{"compound": "Pt₀.₈₅Mo₀.₁₅Se₂", "space_group": "P-3m1, no. 164", "system": "chemically disordered alloy", "method": "r2SCAN+rVV10", "atomic volume [A^3/atom]": 21.6}
{"compound": "Mg₀.₁Zn₀.₉SiAs₂", "space_group": "I-42d, no. 122", "system": "chemically disordered alloy", "method": "DFT-r2SCAN", "atomic volume [A^3/atom]": 21.6}
{"compound": "Nb3Te0.25Sb0.75", "space_group": "Pm-3n", "system": "random alloy", "method": "DFT-r2SCAN", "atomic volume [A^3/atom]": 18.4}
{"compound": "Cd₀.₅Sr₀.₅CN₂", "space_group": "R-3m, no. 166", "system": "chemically disordered alloy", "method": "DFT-r2SCAN", "atomic volume [A^3/atom]": 15.0}
{"compound": "C₁₂H₁₈Cu₄I₄N₄", "space_group": "P-1, no. 2", "measured": "volume 12.21 Å³/atom (200 K, diffraction)", "method": "r2SCAN+rVV10", "atomic volume [A^3/atom]": 11.6}
{"compound": "rhombohedral alite (tricalcium silicate)", "measured": "volume 13.10 Å³/atom (diffraction)", "method": "DFT-r2SCAN", "atomic volume [A^3/atom]": 13.4}
{"compound": "chalcopyrite zinc tin arsenide", "measured": "volume 25.04 Å³/atom (diffraction)", "method": "r2SCAN+rVV10", "atomic volume [A^3/atom]": 25.0}
{"compound": "Tl₃Fe₂Cl₉", "space_group": "P-3m1, no. 164", "method": "r2SCAN+U+rVV10", "atomic volume [A^3/atom]": 24.6}
{"compound": "AgAu₂GeS₄", "space_group": "I222, no. 23", "method": "r2SCAN+rVV10", "atomic volume [A^3/atom]": 21.4}
{"compound": "Y₃AlO₆", "space_group": "Cmc2₁, no. 36", "method": "DFT-r2SCAN", "atomic volume [A^3/atom]": 13.0}
{"compound": "cubic LaTiO3", "space_group": "Pm-3m", "measured": "volume 12.05 Å³/atom (diffraction)", "method": "DFT-r2SCAN", "atomic volume [A^3/atom]": 12.2}
{"compound": "Mo₃S₃Se", "space_group": "R-3, no. 148", "system": "chemically disordered alloy", "method": "DFT-r2SCAN", "atomic volume [A^3/atom]": 20.1}
{"compound": "Nb9WO25", "space_group": "C2", "method": "r2SCAN+U", "atomic volume [A^3/atom]": 13.8}
{"compound": "Sr(H₂SO₄)(HSO₄)₂", "space_group": "P-1, no. 2", "method": "r2SCAN+rVV10", "atomic volume [A^3/atom]": 11.6}
{"compound": "W₀.₉₅V₀.₀₅S₂", "space_group": "R3m, no. 160", "system": "chemically disordered alloy", "method": "r2SCAN+rVV10", "atomic volume [A^3/atom]": 18.0}
{"compound": "BiS2", "space_group": "P21", "method": "r2SCAN+rVV10", "atomic volume [A^3/atom]": 24.0}